According to r2SCAN, Y3ZrCr6Mn2Al6C6 [Cm] has a volume of 14 Å³ per atom.

At the r2SCAN+rVV10 level, ordered Sb$_2$Se$_{2.5}$S$_{0.5}$ [P2$_1$/c, monoclinic] shows a volume of 28 Å³ per atom.

According to PBEsol, Co2Pd3CuZn6 [P-3m1] has a volume of 13 Å³ per atom.

At the r2SCAN+rVV10 level, ScGe$_3$As$_5$ [P3m1, trigonal] shows a volume of 23 Å³ per atom.

At the r2SCAN level, FePtCr2RhTe4 [P3m1] shows a volume of 25 Å³ per atom.

According to r2SCAN, the calcium carbide CaC$_2$ [P$\bar{1}$, triclinic] has a volume of 15 Å³ per atom. When CaC2 (Pn-3m) is measured, the volume is 15.68 Å³/atom (diffraction).

At the r2SCAN+rVV10 level, AlSbSiO$_6$ [P321, trigonal] shows a volume of 9 Å³ per atom.

According to r2SCAN, La8Ir5Cu [I-4] has a volume of 26 Å³ per atom.

According to r2SCAN, the La-Ru compound La$_3$Ru$_7$ [R$\bar{3}$m, rhombohedral] has a volume of 23 Å³ per atom.

According to r2SCAN+U, CuNi3O4 [C2/m] has a volume of 9 Å³ per atom.

At the r2SCAN level, the yttrium silicide Y$_5$Si$_2$ [C2/c, monoclinic] shows a volume of 27 Å³ per atom.

According to r2SCAN, the gold aluminum silicide AuAlSi$_2$ [Cmc2$_1$, orthorhombic] has a volume of 19 Å³ per atom.

At the r2SCAN+rVV10 level, the manganese indium gallium arsenide Mn$_3$InGaAs$_4$ [P$\bar{4}$2m, tetragonal] shows a volume of 23 Å³ per atom.

According to r2SCAN+rVV10, the yttrium iridium selenide Y$_2$IrSe$_5$ [P$\bar{1}$, triclinic] (spin-restricted) has a volume of 22 Å³ per atom.

At the r2SCAN+rVV10 level, HoCCl$_6$ [P$\bar{1}$, triclinic] shows a volume of 27 Å³ per atom.

According to r2SCAN+rVV10, AuWSe3 [P2] has a volume of 25 Å³ per atom.

At the r2SCAN level, spinel MgSc2Se4 [Fd-3m] shows a volume of 25 Å³ per atom.

According to r2SCAN+rVV10, TeSO [P-1] has a volume of 23 Å³ per atom.

According to r2SCAN+rVV10, the chromium bismuth arsenide CrBi$_3$As [P3, trigonal] has a volume of 28 Å³ per atom.

According to r2SCAN, ScGe$_3$N$_5$ [P2$_1$, monoclinic] has a volume of 13 Å³ per atom.

According to r2SCAN, the Fe-Ga compound FeGa$_4$ [Im$\bar{3}$m, cubic] has a volume of 17 Å³ per atom.

According to r2SCAN, BaGe$_2$O$_4$ [P2$_1$2$_1$2$_1$, orthorhombic] has a volume of 17 Å³ per atom.

At the r2SCAN+U level, NaMn2FeO4 [Pmn21] shows a volume of 13 Å³ per atom.

According to r2SCAN+rVV10, the bismuth ruthenium oxide BiRuO$_4$ [C2/c, monoclinic] has a volume of 12 Å³ per atom.

At the r2SCAN level, Cu5AlO4 [R3m] shows a volume of 11 Å³ per atom.

According to r2SCAN+rVV10, BaSe [Cmcm] has a volume of 32 Å³ per atom. Experimentally, BaSe (Fm-3m) has a volume of 35.94 Å³/atom (diffraction).

According to r2SCAN+rVV10, ordered Sr$_{0.5}$Ca$_{0.5}$AuAs [Pmma, orthorhombic] has a volume of 23 Å³ per atom.

According to r2SCAN+U, the lanthanum nickel oxide La$_2$NiO$_4$ [Cmce, orthorhombic] has a volume of 14 Å³ per atom. In the lab, it shows a volume of 13.47 Å³/atom (diffraction).

At the PBEsol level, L12 Ni$_3$Pd [Pm$\bar{3}$m, cubic] shows a volume of 12 Å³ per atom.

At the r2SCAN level, the yttrium nitride Y$_5$N$_4$ [C2/m, monoclinic] shows a volume of 17 Å³ per atom.

According to r2SCAN+rVV10, LaHfO$_2$(AsO$_4$) [P$\bar{1}$, triclinic] has a volume of 13 Å³ per atom.

According to r2SCAN+rVV10, the lanthanum cobalt sulfide La$_2$Co$_2$S$_5$ [Pbam, orthorhombic] has a volume of 21 Å³ per atom.